{"compound": "Li6NiOF6", "space_group": "I4/mmm", "method": "PBE+U", "V/N [Å^3/atom]": 8.6}
{"compound": "SiSn", "space_group": "P-3m1", "method": "PET-OMAD-S (machine-learned potential)", "V/N [Å^3/atom]": 26.9}
{"compound": "LaZnGa", "space_group": "Ima2", "method": "r²SCAN+SOC", "V/N [Å^3/atom]": 22.5}
{"compound": "Lu4ScCd5", "space_group": "P4/mmm", "method": "GGA-PBEsol", "V/N [Å^3/atom]": 23.1}
{"compound": "Rh6CuNiGa8", "space_group": "I4/mmm", "method": "MACE-MPA-0 (machine-learned potential)", "V/N [Å^3/atom]": 13.8}
{"compound": "Nb3VAu2", "space_group": "P1", "method": "GGA-PBEsol", "V/N [Å^3/atom]": 16.5}
{"compound": "ordered MgCu2Si0.5Ge0.5S3Se", "space_group": "Cm", "system": "at a pressure of 5 GPa", "method": "SevenNet-0 (machine-learned potential)", "V/N [Å^3/atom]": 18.9}
{"compound": "CrPt4", "space_group": "P-1", "system": "(100) plane strained biaxially by -2.4%", "method": "GGA-PBEsol", "V/N [Å^3/atom]": 14.1}
{"compound": "Ag2PdO2", "space_group": "Immm", "system": "(010) plane strained biaxially by -2%", "method": "DFT-LDA", "V/N [Å^3/atom]": 12.5, "experiment": "unstrained Ag2PdO2 (Immm): volume = 13.56 Å³/atom (diffraction)"}
{"compound": "Cs2Cu2HfSe4", "space_group": "P1", "method": "GGA-PBEsol", "V/N [Å^3/atom]": 28.6}
{"compound": "ScCr2Ge2", "space_group": "I4/mmm", "method": "HSEsol", "V/N [Å^3/atom]": 16.8}
{"compound": "pyrochlore Lu2V2O7", "space_group": "Fd-3m", "method": "SevenNet-0 (machine-learned potential)", "V/N [Å^3/atom]": 11.3}
{"compound": "Tl2FeF5", "space_group": "P4/mmm", "method": "HSE06 hybrid DFT", "V/N [Å^3/atom]": 20.0}
{"compound": "AuCu2GeTe4", "space_group": "I-42m", "system": "(001) plane strained biaxially by +1%", "method": "r2SCAN meta-GGA", "V/N [Å^3/atom]": 27.6}
{"compound": "TaCr2Mo8", "space_group": "C2/m", "method": "HSE06 hybrid DFT", "V/N [Å^3/atom]": 14.9}
{"compound": "Mg4Zr4CuPd7", "space_group": "Cm", "method": "GGA-PBEsol", "V/N [Å^3/atom]": 17.4}
{"compound": "chalcopyrite AgGaSe2", "space_group": "I-42d", "system": "at 4 GPa", "method": "GGA-PBEsol", "V/N [Å^3/atom]": 22.9, "experiment": "AgGaSe2 (I-42d) at ambient pressure: volume = 24.42 Å³/atom (diffraction)"}
{"compound": "ordered K0.5Na0.5SrCl3", "space_group": "R3", "system": "(10-10) plane strained biaxially by -0.8%", "method": "GGA-PBEsol", "V/N [Å^3/atom]": 30.2}
{"compound": "In3Al2N4As", "space_group": "Imm2", "method": "r2SCAN meta-GGA", "V/N [Å^3/atom]": 15.4}
{"compound": "BaRhPO6", "space_group": "P-31c", "method": "r2SCAN meta-GGA", "V/N [Å^3/atom]": 13.5}
{"compound": "CaGe4O9", "space_group": "C2", "system": "(010) plane strained biaxially by +1%", "method": "GGA-PBEsol", "V/N [Å^3/atom]": 12.2}
{"compound": "ordered Zr4CuAs0.5P0.5", "space_group": "P4/m", "method": "GGA-PBEsol", "V/N [Å^3/atom]": 18.6}
{"compound": "YGa2Sb", "space_group": "P4/mmm", "method": "TM", "V/N [Å^3/atom]": 20.9}
{"compound": "Na2In2S3Te", "space_group": "C2", "method": "AM05", "V/N [Å^3/atom]": 29.4}